Simulation summary

crystal	space group	case	experimental value	theory	remark	result
Nb₂Ta₂Sr₄BaO₁₅	P3m1	-	-	DFT (PBEsol)	doubtful	reciprocal of the direction-averaged inverse hole effective mass 1.534 m_e
ZrHf₃Se₈	P2/m	neutral hafnium vacancy (site 1 of 3), simulation box of 24 atoms	-	PBE+D3(BJ)	-	mean outward relaxation of the nearest neighbours around the defect -0.058 Å; maximum host-atom displacement 0.115 Å
SnTiSe	P3m1	(112̄0) face, d_slab = 8.4 Å	-	DFT (PBEsol)	-	DOS within ~0.2 eV of E_F 0.839 states/eV per atom
BaPtSb	P-6m2	neutral Sb vacancy, 24-atom cell	-	DFT (r2SCAN)	-	DOS within ~0.4 eV of E_F 0.509 states/eV per atom
Nb2W2S5Se3	P3m1	Bi substituting for Se (site 2 of 3), 1 in 9	-	DFT (r2SCAN)	-	DOS within ~0.4 eV of E_F 0.351 states/eV per atom
germanium (Ge)	P3̄m1	neutral lattice vacancy, +1.5% biaxial (0001) strain, 36-atom supercell, elemental reference states	Ge (diamond cubic, Fd-3m): vacancy formation energy = 2 eV (approximate, charged vacancies, quenching)	DFT (PBE)	doubtful: it includes the strain energy of another functional's geometry	E_form 1.92 eV
AlSc₄N₅	I4/m	-	-	DFT (PBEsol)	-	bulk modulus B 221 GPa
dititanium carbide (Ti₂C)	R3̄m	(112̄0) face, d_slab = 7.7 Å	-	MACE-MPA-0 (machine-learned potential)	-	E_surf 2.84 J/m2
CdMgTe2	P3m1	-	-	DFT (PBEsol)	-	a-axis lattice constant 4.573 Å; unit-cell parameter c 7.460 Å
AlNiCo	P3m1	neutral aluminum vacancy, simulation box of 27 atoms	-	DFT (PBEsol)	-	DOS within ~0.4 eV of E_F 1.073 states/eV per atom; spin polarization near the Fermi level -36.41 %; largest local magnetic moment (spin contribution) 1.353 μB
BiSbS₃	R3m	two-dimensional (2D) nanosheet, 3 ML	-	r2SCAN+D3(BJ)	doubtful	ionisation energy 5.80 eV
Cd₄SeTe₃	R3m	substitutional vanadium on the cadmium site (site 1 of 4), 6.25% V-doped	-	DFT (PBEsol)	doubtful: the moment doesn't fit the electron count, so bands are partly filled on this k-mesh	total spin magnetic moment of the cell 2.805 μB; largest local magnetic moment (spin contribution) 2.287 μB
CsCl-type CsAu	Pm-3m	-	band gap = 2.5 eV	hybrid DFT (HSE06)	-	computed band gap E_g 1.19 eV
MoWS₂Te₂	P3m1	neutral sulfur vacancy (next to 3 W), simulation box of 24 atoms	-	PBE+D3(BJ)	-	mean outward relaxation of the nearest neighbours around the defect -0.070 Å; maximum host-atom displacement 0.082 Å
NbTaAsP	Pc	(010) face, d_slab = 14.3 Å	-	DFT (r2SCAN)	-	E_surf 2.04 J/m2
SbNbS₄	P3m1	substitutional titanium on the niobium site, 1 in every 4 substituted	-	DFT (LDA)	-	DOS within ~0.4 eV of E_F 0.530 states/eV per atom
Si₇C	P4̄3m	neutral silicon vacancy (next to 1 C), 32-site supercell, μ_Si at the Si-rich limit	-	PET-OMat-S (machine-learned potential)	-	E_form 2.17 eV
TiHfBiLiO₆	R3	-	-	SevenNet-l3i5 (machine-learned potential)	-	bulk modulus B 103 GPa
Zr₄N₄Cl₃Br	-	neutral chlorine vacancy (site 1 of 2) in a sheet, simulation box of 36 atoms	-	DFT (r2SCAN)	-	vertical distance between the top and bottom atoms 5.840 Å; mean outward relaxation of the nearest neighbours around the defect 0.033 Å; maximum host-atom displacement 0.067 Å
Cr₄S₃Se₃	R3	neutral chromium vacancy (site 2 of 4), simulation box of 30 atoms	-	DFT (PBEsol)	doubtful: the moment doesn't fit the electron count, so bands are partly filled on this k-mesh	computed gap between the highest occupied and lowest unoccupied levels 0.000 eV
rock-salt SnSe	Fm-3m	(001) surface, 6.0 Å film	SnSe (orthorhombic (GeS-type, Pnma)): electron affinity = 4.03 eV ((100) face, photoemission plus optical absorption)	LAK	-	EA 2.88 eV
AlSb	-	(11-20) film, about 11 Å thick, with P for the outermost Sb	-	hybrid DFT (HSE06)	-	computed minimum direct energy gap 2.013 eV
elemental iron (Fe)	I4/mmm	neutral interstitial hydrogen, simulation box of 32 atoms	-	DFT (PBE)	-	maximum host-atom displacement 0.057 Å
Ga₃Ti	Pm3̄m	(111) face, d_slab = 9.1 Å	-	DFT (LDA)	-	E_vac − E_F 4.37 eV